Crystal  Space group  System  measured  Method  Result
Ge3Se2Te  P21/m  -  -  GW (G0W0@r2SCAN)  calculated minimum direct band gap 0.585 eV
ordered Sn0.25Si0.75  Pmmn  -2.25% equibiaxial strain in (010), other strain components zero  -  OFR2  calculated minimum direct band gap 0.331 eV
BeO2  Pa-3  -  -  hybrid DFT (HSE06)  calculated minimum direct band gap 6.668 eV
MoCa2O5  C2  under 6 GPa  -  DFT (PBEsol)  calculated minimum direct band gap 3.117 eV
Be2SSe  P-4m2  +1.6% uniaxial strain along [110]  -  DFT (PBEsol)  calculated minimum direct band gap 2.471 eV
B3 AlAs  -  biaxial ε_∥ = +0.75%, (110) plane  unstrained AlAs (zincblende, F-43m): smallest direct gap 3.14 eV (300 K, transmission)  hybrid DFT (HSE06)  calculated minimum direct band gap 2.727 eV
HfZrGe2O8  Cm  -  -  HSE03  calculated minimum direct band gap 5.568 eV; hole conductivity effective mass (directional harmonic mean) 3.392 mₑ; G_H 66.84 GPa; Young's modulus E in the Hill approximation 180.0 GPa; Hill-averaged Poisson ratio 0.347; longitudinal sound speed in the polycrystalline material 6.797 km s⁻¹
Ga2Cu3ScO6  P-3m1  at the lattice parameters of ScCu3In2O6  -  evGW0@r2SCAN  calculated minimum direct band gap 2.412 eV
ordered Cd0.5Zn0.5In2O4  R3m  biaxial ε_∥ = +0.8%, (0001) plane  -  hybrid DFT (HSE06)  calculated minimum direct band gap 2.074 eV; E_strain 1.408 meV per atom; avg. in-plane stress (+ = tension) 2.119 GPa
Al3In3P2Sb4  P3m1  -  -  B1WC  calculated minimum direct band gap 0.376 eV
ZrS2  R-3m  -  -  HSE06+D3(BJ)  calculated minimum direct band gap 2.293 eV
SnGeSSe  R3m  +1.5% biaxial strain in the (0001) plane  -  r2SCAN+rVV10  calculated minimum direct band gap 0.427 eV
β-TaNO  P21/c  biaxial ε_∥ = +1%, (001) plane  unstrained TaNO (P21/c): smallest direct gap 2.67 eV (powder, optical)  DD-r2SCANH  calculated minimum direct band gap 3.416 eV
In2B3N5  I-4m2  -  -  DFT (r2SCAN)  calculated minimum direct band gap 0.897 eV
TaGaSe4  P2/c  -  -  hybrid DFT (HSE06)  calculated minimum direct band gap 1.195 eV; hole conductivity effective mass (directional harmonic mean) 0.418 mₑ
scheelite-type VLuO4  I41/a  biaxial ε_∥ = +1.2%, (110) plane  VLuO4 (I41/amd): optical gap 3.76 eV (at an unstated temperature, by optical absorption, on a single crystal)  hybrid DFT (HSE06)  calculated minimum direct band gap 4.114 eV
CaMg2Sb2  P-3m1  +3% biaxial strain in the (0001) plane  -  HSE06@PBE  calculated minimum direct band gap 1.367 eV
LaLi2AgP2  P-3m1  uniaxial strain ∥ [0001]: +3%  -  GW (G0W0@r2SCAN)  calculated minimum direct band gap 0.675 eV
RbK2LaCl6  R3  +4.5% uniaxial strain along [0001], other dimensions held  -  hybrid DFT (HSE06)  calculated minimum direct band gap 6.601 eV
RbBaSrO6Br  R3m  on the lattice of RbBaSrO6I  -  evGW0@r2SCAN  calculated minimum direct band gap 3.591 eV
AgKH2F4  I422  -  -  DD-r2SCANH+SOC  calculated minimum direct band gap 8.391 eV
ordered BaMgSe0.5S1.5  Pmm2  uniaxial strain ∥ [001]: +1%  -  DD-r2SCANH  calculated minimum direct band gap 3.765 eV
bismuthinite (Bi2S3)  Pnma  -  Bi2S3 (Pnma): smallest direct gap 1.7 eV (electrodeposited film)  mTASK  calculated minimum direct band gap 2.492 eV
Ba3MgN2O  P4/mmm  -  -  hybrid DFT (HSE06)  calculated minimum direct band gap 0.919 eV; hole conductivity effective mass (directional harmonic mean) 0.669 mₑ; G_H 25.10 GPa; Young's modulus E in the Hill approximation 65.97 GPa; elastic stiffness constant C11 93.18 GPa; elastic stiffness constant C12 26.56 GPa